Task: estimate the PW91 result for a sheet of TaSnTe4.
Answer: work function 4.74 eV

Task: estimate the PW91 result for ZrPtSi in Pnma (+1.8% shear strain between [001] and [010]).
Answer: calculated bandgap 0.00 eV

Task: estimate the SevenNet-l3i5 (machine-learned potential) result for VO2 in I4_1/amd.
Answer: atomic volume 11.5 Å^3/atom
As measured, VO2 (P21/c) has a volume of 9.79 Å³/atom (diffraction).

Q: What does PBE+U give for Rb5Fe3O6 in I-42d?
A: The magnetic moment per atom is 0.21 μ_B/atom.

Q: What does PBEsol+SOC give for CsCl-type RhMg in Pm-3m (remark: doubtful)?
A: The mean density of states in a window of roughly ±0.2 eV centred on EF is 0.715 states/eV per atom.

Task: estimate the PBE+D3(BJ) result for trigonal Se in P3_221 (+1% biaxial strain in the (11-20) plane).
Answer: atomic volume 24.7 Å^3/atom
In experiments on unstrained Se (P3121), the volume is 27.26 Å³/atom (diffraction).

Task: estimate the PET-OMAD-S (machine-learned potential) result for Zn5SSe2Te2 in R3m (remark: without LO-TO splitting).
Answer: highest optical phonon frequency at Γ 306 cm-1

Q: What does DFT-PBE give for WCrN in P4/nmm (-1% uniaxial strain along [110])?
A: The lattice parameter a is 2.961 Å, the lattice parameter c is 7.345 Å, the density is 12.88 g/cc, the mean NN distance is 2.066 Å, the min. Cr–1NN distance is 2.039 Å and the longest center-to-vertex distance in the Cr coordination polyhedron is 2.039 Å.